| compound | space group | system | theory | remark | result | measured |
|---|---|---|---|---|---|---|
| intermetallic Rb5Au3 | P3m1, no. 156 | - | RPBE | - | density of states N(E) averaged over approximately E_F ± 0.2 eV 0.380 states/eV per atom | - |
| Ti2CrN3 (titanium chromium nitride) | C2/c, no. 15 | - | MACE-MPA-0 (machine-learned potential) | - | V/N 9.1 Å³ per atom | - |
| K2TaNbO6 (potassium tantalum niobium oxide) | P4/mmm, no. 123 | - | LDA | doubtful: it includes the strain energy of another functional's geometry | formation energy per atom -2.93 eV/atom | - |
| Zr3Si3N8 | Imm2, no. 44 | at the lattice parameters of Ge3Si3N8 | PBE | doubtful | static ε_r 31.4 | - |
| wurtzite MgTe | - | biaxially strained by -3.6% in the (0001) plane | PBE | - | elastic strain energy 17.57 meV/atom; average in-plane stress (tensile positive) -2.334 GPa | - |
| intermetallic CoCu | P-6m2, no. 187 | -1.6% strain applied along the [11-20] axis | PBEsol | doubtful | average Poisson strain 0.525 % | - |
| Ta2PSbS2 | Cm | - | AM05 | - | formation energy per atom -0.65 eV/atom | - |
| trigonal Se | - | shear strain of +4.5% between the [1-100] and [0001] directions | PBE+D3(BJ) | without LO-TO splitting | highest-frequency Γ mode without LO–TO splitting 206 cm^-1 | unstrained Se (trigonal, P3121): highest zone-centre phonon = 233 cm⁻¹ (vibrational spectroscopy) |
| MgSnAs2 (magnesium tin arsenide) | Ima2, no. 46 | at the lattice parameters of MgSnSb2 | PBE | - | theoretical energy band gap 0.00 eV | - |
| SnGeSSe | Pmn21, no. 31 | - | HSE06@PBE | - | theoretical direct band gap 1.594 eV | - |
| L12 ZnPt3 | - | - | PBEsol | - | density of states N(E) averaged over approximately E_F ± 0.2 eV 0.850 states/eV per atom; avg. Fermi velocity v_F 4.479 10⁵ m/s; isotropically averaged Drude plasma energy 6.466 eV; product of resistivity and electron mean free path, averaged over directions 6.727 10⁻¹⁶ Ω m² | - |
| SnSiO4 | Pmn21, no. 31 | biaxially strained by -2.4% in the (001) plane | PBE | - | unit cell dimension a 2.915 Å; lattice parameter b 8.967 Å; unit cell dimension c 4.594 Å; calculated density 5.829 g cm⁻³; average nearest-neighbour interatomic distance 1.868 Å; shortest bond length from Si to its first coordination sphere 1.784 Å | - |
| BiTeCl | P63mc, no. 186 | +1.5% strain along [0001], no Poisson relaxation | HSEsol | - | theoretical direct band gap 1.807 eV | unstrained BiTeCl (polar hexagonal layered, P63mc): band gap = 0.7 eV (optical spectroscopy) |
| CdSnSb2 (cadmium tin antimonide) | R3m, no. 160 | biaxially strained by -3% in the (0001) plane | SevenNet-l3i5 (machine-learned potential) | - | elastic strain energy 9.061 meV/atom; average in-plane stress (tensile positive) -1.352 GPa | - |
| rocksalt LaSb | Fm-3m, no. 225 | - | PBE | - | unit cell dimension a 6.546 Å; calculated density 6.172 g cm⁻³; average nearest-neighbour interatomic distance 3.273 Å | a = 6.47 Å (rock-salt) |
| CsCl-type CsBr | Pm-3m | on the lattice of CsAu | HSE06@PBE | - | theoretical energy band gap 5.65 eV | unstrained CsBr (Pm-3m): band gap = 7.3 eV |